| Compound | Symmetry | Case | measured | Theory | Remark | Result |
|---|---|---|---|---|---|---|
| YNi2B2C (yttrium nickel borocarbide) | I4/mmm | (100)-oriented surface, 5.3 Å slab | - | PBEsol | - | work function 4.15 eV |
| InNbO4 | P2/c | Ti substituting for Nb, 1 in 4 | - | r2SCAN | - | net spin moment of the cell 1 μB; largest spin moment on one atom 0.150 μB |
| PbSnO2 | P4mm | sheet, 4L | - | r2SCAN | doubtful | work function 5.62 eV |
| V2WGe6 | C222 | (001) surface, 13.3 Å film | - | PBE | - | calculated band gap 0.00 eV |
| ordered Sn0.5Ge0.5S | Cm | (010)-oriented surface, 5.8 Å slab | - | LDA | - | electron affinity 4.24 eV |
| ordered Sn0.5Ge0.5 | P2_1/m | neutral Ge vacancy defect (VGe) (next to 1 Ge and 3 Sn), supercell size: 24 atoms | - | revPBE | - | density of states within about 0.4 eV of the Fermi level 0.309 states/eV per atom |
| ZrTiGeSi3 | C2 | (100)-oriented surface, 10.9 Å slab | - | PBE | - | density of states within about 0.2 eV of the Fermi level 0.504 states/eV per atom |
| zinc-blende SiGe | F-43m | - | - | PBEsol | - | volume 21.2 Å³ per atom |
| spinel CdGa2O4 | Fd-3m | - | band gap = 3.5 eV (powder, diffuse reflectance) | PBE0@PBE | - | calculated widest gap near the Fermi level 3.763 eV; calculated gap between filled and empty levels 3.763 eV |
| TiNiSi | F-43m | Rh dopant on a Ni site (RhNi), on 1 of 8 sublattice sites | - | PBEsol | - | lattice constant a 5.554 Å; mean distance from the doped site to its 8 nearest neighbours 2.461 Å; change in volume per atom 2.051 % |
| HfTeSe | P3m1 | S dopant on a Se site (SSe), on 1 of 9 sublattice sites | - | LDA | doubtful: it includes the strain energy of another functional's geometry | substitution energy -0.73 eV |
| SnGe5 | P3m1 | - | - | PBE+D3 | - | density of states within about 0.2 eV of the Fermi level 0.065 states/eV per atom |
| HfNbN2 | C2/m | (010) surface, 6.1 Å film | - | PBE | - | mean distance to the nearest neighbour 2.105 Å; distance between the film's outermost nuclei 4.612 Å; shortest distance between two atoms 2.007 Å |
| ordered In0.2Ga0.8 | P4/nbm | - | - | PBE | doubtful: it includes the strain energy of another functional's geometry | energy of formation 0.07 eV per atom |
| CuPt-ordered In0.5Ga0.5P | R3m | (11-20)-oriented surface, 6.0 Å slab | - | HSE06@PBE | - | ionization potential 5.68 eV |
| Al4In2WO12 | P1 | - | - | PBEsol | doubtful | mean electron mass 2.32 electron masses |
| Sn2SSe | R-3m | - | - | PBEsol | - | lattice constant a 4.129 Å; lattice constant c 20.21 Å; density 5.817 g/cm³; mean distance to the nearest neighbour 2.899 Å; shortest distance between two atoms 2.878 Å |
| Cu6Br5Cl | P31m | - | - | PET-OMAD-S (machine-learned potential) | - | energy of formation -0.32 eV per atom |
| α-titanium monoxide | - | (100)-oriented surface, 5.3 Å slab | - | PBEsol | - | surface energy 2.55 J/m² |
| monoclinic CuF2 | P21/c | - | - | r2SCAN+D3(BJ) | - | density of states within about 0.2 eV of the Fermi level 0.727 states/eV per atom |
| Hf3SnSe8 | P-3m1 | - | - | PBE+D3(BJ) | - | lattice constant a 7.532 Å; lattice constant c 6.056 Å; density 7.176 g/cm³; mean distance to the nearest neighbour 2.680 Å; mean spacing of the layers 6.056 Å |
| MoN (molybdenum mononitride) | P6_3/mmc | Cr dopant on a Mo site (CrMo) (site 1 of 2), on 1 of 16 sublattice sites | - | PBEsol | doubtful | density of states within about 0.4 eV of the Fermi level 0.455 states/eV per atom |
| ordered Mg0.5Zn0.5Te | P3m1 | (11-20)-oriented surface, 13.4 Å slab | - | PBE0@PBE | - | electron affinity 3.06 eV |
| Ga3AlPAs3 | Amm2 | neutral interstitial As (As_i), supercell size: 32 atoms | - | PBE | doubtful | net spin moment of the cell 0.333 μB; largest spin moment on one atom 0.055 μB |